Computed values

Ga2MoO5 (C2/c, no. 15) by DFT-r2SCAN => cell volume per atom 10.2 A^3/atom
NiSe2 (P-3m1) by r2SCAN+rVV10 => cell volume per atom 18.1 A^3/atom [experiment: NiSe2 (Pa-3): volume = 17.67 Å³/atom (diffraction)]
Sr4ZnN3 (P2/m, no. 10), without spin polarization by DFT-r2SCAN => cell volume per atom 23.6 A^3/atom
Ag2Bi2O3 (Pm, no. 6) by r2SCAN+rVV10 => cell volume per atom 17.6 A^3/atom
KFeSe2 (C2/c, no. 15) by r2SCAN+rVV10 => cell volume per atom 27.3 A^3/atom
HfGeF8 (C2/c) by r2SCAN+rVV10 => cell volume per atom 12.2 A^3/atom
zircon-type yttrium orthoarsenate by DFT-r2SCAN => cell volume per atom 13.1 A^3/atom [experiment: volume = 12.40 Å³/atom (diffraction)]
ThFe2B2 (Fddd) by DFT-r2SCAN => cell volume per atom 12.7 A^3/atom
NiSi2S5 (I212121, no. 24) by r2SCAN+rVV10 => cell volume per atom 20.4 A^3/atom
Al3B2 (C2/m, no. 12) by DFT-r2SCAN => cell volume per atom 12.8 A^3/atom
LaVS4 (P-1, no. 2) by r2SCAN+rVV10 => cell volume per atom 20.2 A^3/atom
Nd2Tb4O8(O2) (C2/c) by DFT-r2SCAN => cell volume per atom 15.5 A^3/atom
TiSnO4 (P-421m, no. 113) by r2SCAN+rVV10 => cell volume per atom 11.2 A^3/atom
SrZr2VN5 (Imm2, no. 44) by DFT-r2SCAN => cell volume per atom 12.2 A^3/atom
CuFe5O8 (P2/c) by DFT-HSE06 => cell volume per atom 10.7 A^3/atom
CoRh3O6 (Pnma, no. 62) by r2SCAN+U => cell volume per atom 10.7 A^3/atom
RaBaCaIrO6 (F-43m, no. 216) by DFT-r2SCAN => cell volume per atom 14.9 A^3/atom
iron trifluoride (P6322, no. 182) by r2SCAN+U => cell volume per atom 11.8 A^3/atom [experiment: FeF3 (R-3c): volume = 12.98 Å³/atom (diffraction)]
YbHgO2 (P2/c, no. 13) by HSEsol => cell volume per atom 16.6 A^3/atom
ZnTi6N4 (Cmcm, no. 63) by DFT-r2SCAN => cell volume per atom 11.2 A^3/atom
ZnSnO (P3m1, no. 156) by r2SCAN+rVV10 => cell volume per atom 16.7 A^3/atom
CuPd2F6 (P21/c) by DFT-r2SCAN => cell volume per atom 13.2 A^3/atom
LaSc2Ge3 (P21, no. 4) by DFT-r2SCAN => cell volume per atom 22.0 A^3/atom
MnAl2Si (P63/mmc, no. 194) by DFT-r2SCAN => cell volume per atom 13.7 A^3/atom